First-principles data

When hexagonal ScKTe2 [P63/mmc, hexagonal] is calculated with DFT-PBEsol (remark: doubtful), the static k value is 16.7.
When MgBeGe2As4 [I-4] is calculated with DFT-PBEsol (remark: doubtful), the static k value is 15.4.
When monoclinic calcium metaniobate (CaNb2O6) [C2/m, monoclinic] ((001) plane strained biaxially by +1%, remaining dimensions unchanged) is calculated with DFT-PBEsol, the static k value is 17.3. Measurements on unstrained CaNb2O6 (Pbcn) find a static permittivity of 18.1 (powder, microwave dielectric measurement).
When monoclinic ordered Rb2PdAs0.5P1.5 [Pm, monoclinic] is calculated with DFT-r2SCAN (remark: doubtful), the static k value is 10.9.
We ran DFT-PBEsol on Cu2AlGaS4 [I-4] (remark: doubtful) and found that its static k value is 9.8.
We ran DFT-r2SCAN on orthorhombic Cd3BeSeTe3 [Amm2, orthorhombic] and found that its static k value is 10.2.
When CaLaPTe [R3m] (on the lattice of CaLaAsTe) is calculated with DFT-PBEsol, the static k value is 20.0.
When CsZnCdBO3Cl2 [R3] is calculated with DFT-r2SCAN, the static k value is 5.1.
When CuPN2 [I-42d] (-2.4% uniaxial strain along [001]) is calculated with DFT-r2SCAN, the static k value is 10.3.
We ran DFT-PBEsol on orthorhombic MgCaS2 [Cmcm, orthorhombic] and found that its static k value is 21.0.
We ran DFT-PBEsol on tetragonal sodium tellurate (Na2TeO4) [I-42m, tetragonal] and found that its static k value is 4.3.
When trigonal ordered Mg2Si0.5Ge0.5O4 [P3m1, trigonal] is calculated with DFT-PBEsol, the static k value is 8.1.
When monoclinic ordered Sc0.375In0.375Al0.25N [P2/m, monoclinic] (-1% axial strain in the [010] direction) is calculated with DFT-r2SCAN, the static k value is 51.9.
When ZrGe3Si2N8 [R-3m] is calculated with DFT-PBEsol (remark: doubtful), the static k value is 45.2.
We ran DFT-PBEsol on orthorhombic calcium peroxide (CaO2) [Pna21, orthorhombic] (under biaxial strain of -2% in the (001) plane) and found that its static k value is 9.4.
We ran DFT-r2SCAN on monoclinic ZrNa2Se3 [C2/m, monoclinic] and found that its static k value is 19.8.
When BeCdSe2 [Pmc21] is calculated with DFT-PBEsol, the static k value is 9.8.
When half-Heusler HfPtGe [F-43m] is calculated with DFT-PBEsol, the static k value is 20.2.
We ran DFT-r2SCAN on cubic gallium phosphate (GaPO4) [F-43m, cubic] and found that its static k value is 3.9. When GaPO4 (P3121) is measured, the static permittivity is 6.1 (along a, constant stress).
When monoclinic MgCa2TeO6 [C2/m, monoclinic] is calculated with DFT-PBEsol, the static k value is 18.1.
When ilmenite-type ZnTiO3 [R-3] (+1.5% uniaxial strain along [0001]) is calculated with r2SCAN+D3(BJ)-ATM, the static k value is 24.2. When unstrained ZnTiO3 (R-3) is measured, the static permittivity is 19 (microwave dielectric resonator).
When orthorhombic ordered SrSe0.8Te0.2 [Immm, orthorhombic] (+2.4% axial strain in the [001] direction) is calculated with DFT-PBEsol, the static k value is 12.2.
We ran DFT-PBEsol on rhombohedral SnBi2CaO6 [R3, rhombohedral] and found that its static k value is 36.2.
When tetragonal ordered Ba0.75Ca0.25Se [P4/mmm, tetragonal] (-4.5% uniaxial deformation along [110], cell otherwise fixed) is calculated with DFT-PBEsol, the static k value is 19.0.